First-principles data

TiW (Cmmm), -2% biaxial strain in the (001) plane; DFT (PBEsol) (remark: without LO-TO splitting); highest zone-center phonon frequency: 247 cm⁻¹
KLaSn2O6 (P4/mmm); SevenNet-l3i5 (machine-learned potential) (remark: without LO-TO splitting); highest zone-center phonon frequency: 686 cm⁻¹
Al2PAs (Pm), on the lattice of Ga2PAs; DFT (PBEsol) (remark: without LO-TO splitting); highest zone-center phonon frequency: 435 cm⁻¹
cubic strontium titanium trioxide, +2% uniaxial strain along [110]; r2SCAN+rVV10 (remark: without LO-TO splitting); highest zone-center phonon frequency: 542 cm⁻¹ [experiment: unstrained SrTiO3 (cubic perovskite, Pm-3m): highest zone-centre phonon = 544 cm⁻¹ (single crystal, 300 K, infrared ellipsometry)]
cubic AlLi$_2$Pd (F$\bar{4}$3m, #216); r2SCAN+rVV10 (remark: without LO-TO splitting); highest zone-center phonon frequency: 444 cm⁻¹
hexagonal BeSiZr (P6$_3$/mmc, #194); SCAN (remark: without LO-TO splitting); highest zone-center phonon frequency: 674 cm⁻¹
RbN2 (I4/mmm), +1.5% biaxial strain in the (100) plane, other dimensions held; PET-OMat-S (machine-learned potential) (remark: without LO-TO splitting); highest zone-center phonon frequency: 1932 cm⁻¹
BrCuTe$_2$, sheet; PET-MAD-S 1.6 (machine-learned potential) (remark: without LO-TO splitting); highest zone-center phonon frequency: 198 cm⁻¹
monoclinic CdPb$_4$Se$_3$Te$_2$ (Cm, #8); DFT (PBE) (remark: without LO-TO splitting); highest zone-center phonon frequency: 136 cm⁻¹
InGa3TeSe3 (P3m1), +1.2% shear strain between [1-100] and [11-20]; PBE+D3(BJ) (remark: without LO-TO splitting); highest zone-center phonon frequency: 289 cm⁻¹
cubic BaZrO3 (Pm-3m); DFT (PBEsol) (remark: without LO-TO splitting); highest zone-center phonon frequency: 500 cm⁻¹ [experiment: highest zone-centre phonon = 520 cm⁻¹ (cubic perovskite, ceramic, IR spectroscopy)]
BaCaTi2O6 (Fm-3m), on the lattice of BaSrTi2O6; DFT (PBEsol) (remark: without LO-TO splitting); highest zone-center phonon frequency: 782 cm⁻¹
trigonal ordered AlSe$_{0.75}$S$_{0.25}$ (P3m1, #156); PBE+D3(BJ) (remark: without LO-TO splitting); highest zone-center phonon frequency: 470 cm⁻¹
trigonal Al$_7$Co$_4$Cu$_3$ (P3m1, #156); EAM (force field) (remark: doubtful: it relaxed to a cell whose proportions differ from the given one's by over 8%; without LO-TO splitting); highest zone-center phonon frequency: 308 cm⁻¹
hexagonal N$_2$NbSY (P$\bar{6}$m2, #187); DFT (PBE) (remark: without LO-TO splitting); highest zone-center phonon frequency: 791 cm⁻¹
half-Heusler InLiSn; PBE+D3(BJ) (remark: without LO-TO splitting); highest zone-center phonon frequency: 223 cm⁻¹
tetragonal GaIn$_2$Sb$_3$ (I$\bar{4}$m2, #119); PBE+D3(BJ) (remark: without LO-TO splitting); highest zone-center phonon frequency: 187 cm⁻¹
GaAl2P2As (Imm2), +4.5% shear strain between [001] and [100]; GFN1-xTB (tight binding) (remark: without LO-TO splitting); highest zone-center phonon frequency: 401 cm⁻¹
orthorhombic Si$_2$TaW (Pmc2$_1$, #26); MACE-MPA-0 (machine-learned potential) (remark: without LO-TO splitting); highest zone-center phonon frequency: 400 cm⁻¹
tetragonal HfN$_2$V (P4/mmm, #123); SevenNet-l3i5 (machine-learned potential) (remark: without LO-TO splitting); highest zone-center phonon frequency: 406 cm⁻¹
cubic La$_3$NSc (Pm$\bar{3}$m, #221); DFT (PBEsol) (remark: without LO-TO splitting); highest zone-center phonon frequency: 258 cm⁻¹
PbGe7 (I-42m); MACE-MPA-0 (machine-learned potential) (remark: without LO-TO splitting); highest zone-center phonon frequency: 250 cm⁻¹
rhombohedral CHgOSn (R3m, #160), +3.6% shear strain between [1-100] and [0001]; DFT (PBE) (remark: without LO-TO splitting); highest zone-center phonon frequency: 572 cm⁻¹
CaMnPb (P4/nmm); DFT-LDA (remark: not the ground state; without LO-TO splitting); highest zone-center phonon frequency: 198 cm⁻¹
monoclinic CoNiPd$_2$ (P2/m, #10); PET-OMat-S (machine-learned potential) (remark: without LO-TO splitting); highest zone-center phonon frequency: 259 cm⁻¹
ordered WSe$_{1.5}$S$_{0.5}$, sheet, -2% biaxial strain in its plane; Stillinger-Weber (force field) (remark: without LO-TO splitting); highest zone-center phonon frequency: 456 cm⁻¹
trigonal Se (P3221), +1% biaxial strain in the (0001) plane, other dimensions held; PBE+D3(BJ) (remark: without LO-TO splitting); highest zone-center phonon frequency: 204 cm⁻¹ [experiment: unstrained Se (trigonal, P3121): highest zone-centre phonon = 233 cm⁻¹ (vibrational spectroscopy)]
Si2GeSn (R3m), +2.4% uniaxial strain along [1-100]; rVV10 (remark: without LO-TO splitting); highest zone-center phonon frequency: 357 cm⁻¹
orthorhombic rubidium hydroxide (RbOH) (Cmcm, #63), -1% biaxial strain in the (001) plane; DFT (PBE) (remark: without LO-TO splitting); highest zone-center phonon frequency: 3706 cm⁻¹
MgCdZn3Se5 (R3m); PET-OMat-S (machine-learned potential) (remark: without LO-TO splitting); highest zone-center phonon frequency: 306 cm⁻¹
rutile GeO2 (P42/mnm); PET-OMat-S (machine-learned potential) (remark: without LO-TO splitting); highest zone-center phonon frequency: 779 cm⁻¹ [experiment: highest zone-centre phonon = 870 cm⁻¹ (rutile, B2g Raman)]
2H-ScCuO2 (P63/mmc), -0.8% biaxial strain in the (0001) plane; DFT (PBE) (remark: without LO-TO splitting); highest zone-center phonon frequency: 713 cm⁻¹